[HSE06@PBE] rhombohedral ZnCdS₂ (space group R3m, No. 160): calculated band gap = 2.21 eV
[rev-vdW-DF2] rhombohedral BiSnSbSe₄ (space group R3m, No. 160), ultrathin sheet, 2 layers thick: calculated band gap = 0.31 eV
[r2SCAN] monoclinic Ta₃Se₄ (space group C2/m, No. 12): calculated band gap = 0.00 eV
[r2SCAN+rVV10] yellow TlI: calculated band gap = 2.37 eV [measured: band gap = 2.8 eV]
[HSE06] orthorhombic AlIn₂Sb₂As(100) (space group Imm2, No. 44), 8.8 Å slab: calculated band gap = 1.39 eV
[HSE06] Si-I(111), d_slab = 15.8 Å, hydrogen termination: calculated band gap = 1.55 eV [measured: bulk Si (diamond, Fd-3m): band gap = 1.12 eV (300 K)]
[r2SCAN] Ba2PCl (space group R-3m): calculated band gap = 1.44 eV
[HSE06] trigonal Hg₃SeTe₂ (space group P3m1, No. 156): calculated band gap = 0.00 eV
[PBE+D3(BJ)] monoclinic Sb₄SSeTe₄ (space group Cm, No. 8), ultrathin sheet, 1-layer: calculated band gap = 0.86 eV
[PBE0@PBE] rhombohedral HgZnSSe(112̄0) (space group R3m, No. 160), 6.1 Å slab: calculated band gap = 2.94 eV
[HSE06@PBE] trigonal AlIn₂Sb₃(112̄0) (space group P3m1, No. 156), 4.5 Å slab: calculated band gap = 1.71 eV
[PBE0@PBE] orthorhombic Zn₂CdO₃(010) (space group Imm2, No. 44), 20.4 Å slab: calculated band gap = 2.29 eV
[HSE06@PBE] rosiaite-type SrSb₂O₆(101̄1), 3.5 Å slab: calculated band gap = 3.60 eV [measured: bulk SrSb2O6 (P-31m): band gap = 5.0 eV (powder, optical)]
[PBE] SiGe (space group Fm-3m): calculated band gap = 0.00 eV [measured: Si0.5Ge0.5 (alloy, amorphous): optical gap = 1.43 eV (film, hydrogenated a-Si,Ge:H, about 50 at.% Ge, magnetron sputtered, Tauc plot)]
[HSE06] cubic SnPtS (space group P2₁3, No. 198): calculated band gap = 1.22 eV
[r2SCAN] Li3AlGa2S3Se3 (space group Cm), (010) surface, 5.5 Å film: calculated band gap = 2.04 eV
[r2SCAN] ZnAsS (space group Pnma), (010) surface, 3.7 Å film: calculated band gap = 1.23 eV
[GW (G₀W₀@PBE)] cubic MgO (space group F4̄3m, No. 216): calculated band gap = 5.50 eV [measured: MgO (Fm-3m): band gap = 7.83 eV]
[LDA] trigonal Ga₆In₆S₆Te₅Se (space group P31m, No. 157): calculated band gap = 0.00 eV
[HSE06@PBE] tetragonal AlGa₂P₂As(100) (space group I4̄m2, No. 119), 5.9 Å slab: calculated band gap = 0.89 eV
[PBEsol] Si₃H, ultrathin sheet, outermost H replaced by F: calculated band gap = 0.76 eV
[PBE] PbO-type FeTe, ultrathin sheet, 1-layer: calculated band gap = 0.00 eV
[PBEsol] rock-salt MgSe(001), 10.9 Å slab: calculated band gap = 2.03 eV [measured: bulk MgSe (zincblende, F-43m): band gap = 4.0 eV]
[PBE] orthorhombic VZr₃N₄ (space group Cmmm, No. 65): calculated band gap = 0.00 eV
[HSE06] monoclinic HfO2 (space group P21/c), (001) surface, 10.5 Å film (remark: doubtful: the cells may differ in a second way, such as a distortion that only some of them made, so their differences needn't come from the stated change): calculated band gap = 5.79 eV [measured: bulk HfO2 (monoclinic, P21/c): band gap = 5.8 eV]
[r2SCAN+rVV10] orthorhombic NbTa₂Si₆(001) (space group C222, No. 21), 19.8 Å slab: calculated band gap = 0.00 eV
[PBE] cubic In₂Ge₂O₇: calculated band gap = 1.07 eV [measured: In2Ge2O7 (C2/m): band gap = 4.43 eV]
[r2SCAN+D3(BJ)] monoclinic Ga₄InAlSe₃S₃ (space group Cm, No. 8): calculated band gap = 1.58 eV
[PBE] tetragonal SnZrBa₂O₆ (space group P4/mmm, No. 123): calculated band gap = 2.14 eV [measured: BaZr0.5Sn0.5O3 (alloy, Pm-3m): band gap = 4.2 eV (UV-vis diffuse reflectance at room temperature)]
[r2SCAN] InAl2P3 (space group Imm2): calculated band gap = 1.85 eV
[PBE0@PBE] triclinic Sn₂S₃Se (space group P1, No. 1): calculated band gap = 3.38 eV
[HSE06@PBE] GaAlSe3 (space group Cc), (010) surface, 13.7 Å film: calculated band gap = 2.31 eV